{"compound": "CdSb", "space_group": "Pbca", "system": "lattice parameters and atomic positions from r2SCAN+rVV10", "method": "r²SCAN+rVV10 with independent particles and HSE06's gap", "high-frequency dielectric constant ε∞": 18.8}
{"compound": "full-Heusler Ni2MnSn", "method": "vdW-DF3-opt2", "unit cell dimension a [Å]": 6.006, "measured": "a = 6.048 Å (L2_1 (Heusler))"}
{"compound": "wurtzite CdS", "space_group": "P63mc", "method": "r²SCAN+rVV10", "shear modulus (isotropic average) [GPa]": 15.8, "polycrystalline Young's modulus E [GPa]": 43.8, "isotropic Poisson's ratio": 0.384, "elastic stiffness constant C11 [GPa]": 85.3, "elastic stiffness constant C12 [GPa]": 55.2, "elastic stiffness constant C13 [GPa]": 47.9, "measured": "shear modulus = 15 GPa (hexagonal, polycrystal, 293 K), Young's modulus = 42 GPa, Poisson's ratio = 0.38, C11 = 84.32 GPa (hexagonal, single crystal), C12 = 58.1 GPa (hexagonal, single crystal, constant electric field), C13 = 47.3 GPa (greenockite, single crystal, 298 K)"}
{"compound": "monoclinic Li2ZrO3", "space_group": "C2/c", "method": "PET-MAD (a learned potential that was trained on r²SCAN), at its own relaxed structure and not DFT's", "formation energy from the elements [eV per atom]": -2.97, "measured": "formation enthalpy = -1762 kJ/mol (298 K, Kubaschewski's thermochemical tables)"}
{"compound": "zinc-blende BP", "space_group": "F-43m", "method": "rVV10", "shear modulus (isotropic average) [GPa]": 162, "polycrystalline Young's modulus E [GPa]": 362, "isotropic Poisson's ratio": 0.119, "elastic stiffness constant C11 [GPa]": 337, "elastic stiffness constant C12 [GPa]": 69.3, "elastic stiffness constant C13 [GPa]": 69.3, "measured": "shear modulus = 136 GPa, Young's modulus = 324 GPa, Poisson's ratio = 0.19, C11 = 315 GPa (zincblende), C12 = 100 GPa (zincblende, 298 K, Brillouin scattering)"}
{"compound": "BaZnP2O7", "space_group": "P-1", "method": "revPBE+D3", "formation energy from the elements [eV per atom]": -2.34}
{"compound": "cubic KNbO3", "method": "HSE06+D3", "elastic stiffness constant C33 [GPa]": 466, "elastic stiffness constant C44 [GPa]": 107, "elastic stiffness constant C66 [GPa]": 107, "measured": "C44 = 90 GPa (cubic perovskite)"}
{"compound": "Re2O7", "space_group": "P212121", "method": "GGA-PBE", "remark": "it relaxed far from the starting structure", "average volume per atom [Å3/atom]": 17.1, "measured": "volume = 14.38 Å³/atom (diffraction)"}
{"compound": "Cd4As2Br3", "space_group": "Pa-3", "method": "GGA-PBEsol", "formation energy from the elements [eV per atom]": -0.46}
{"compound": "Ba3Tb2P4S16", "space_group": "Pbcn", "method": "PBE0", "unit cell dimension a [Å]": 19.325, "lattice parameter b [Å]": 10.393, "unit-cell parameter c [Å]": 12.744, "measured": "a = 19.113, b = 10.261, c = 12.616 Å (293 K, diffraction, on the paper's own axes)"}
{"compound": "C14 TiCr2", "method": "GGA-PBEsol", "unit cell dimension a [Å]": 4.826, "unit-cell parameter c [Å]": 7.729, "measured": "a = 4.9, c = 7.927 Å (hexagonal, high-temperature form)"}
{"compound": "tetragonal BaWO4", "system": "using the r²SCAN-relaxed structure", "method": "an optimally tuned hybrid with spin-orbit coupling", "computed direct gap Eg^dir [eV]": 7.42}